Computed values

crystal & space group & system & method & result & experiment \\
\hline
MgZn2Se3 & Cc & - & r2SCAN & lattice thermal conductivity along a at 300 K by the Boltzmann equation in r2SCAN 12.01 W/(m K); lattice thermal conductivity along b at 300 K by the Boltzmann equation in r2SCAN 10.69 W/(m K); lattice thermal conductivity along c at 300 K by the Boltzmann equation in r2SCAN 11.93 W/(m K); free path beyond which half of the heat is carried at 300 K by the Boltzmann equation in r2SCAN 153.9 nm; mean lattice thermal conductivity with one isotope of each element at 300 K by the Boltzmann equation in r2SCAN 11.90 W/(m K); share of the heat-carrying phonons' scattering that is by four-phonon collisions at 300 K by the Boltzmann equation in r2SCAN 13.8 % & MgZn2Se3 (alloy, P63mc): thermal conductivity = 2.287 W/(m K) (295 K, photopyroelectric calorimetry) \\
Ag$_2$BeSiTe$_4$ & I-42m, tetragonal & - & HSE06 & calculated least direct gap 0.96 eV; density 5.61 g/cm³; energy above competing phases 62 meV/atom & - \\
AlNi$_6$Zn$_5$ & P2/m, monoclinic & (20-1)-oriented surface, treated as non-magnetic & r2SCAN & work function 4.86 eV & - \\
AlCMn$_3$ & Pm-3m, cubic & - & r2SCAN & density 5.46 g/cm³; energy above competing phases -8 meV/atom; cohesive energy 4.36 eV/atom; states at Fermi level 0.52 per eV per atom & - \\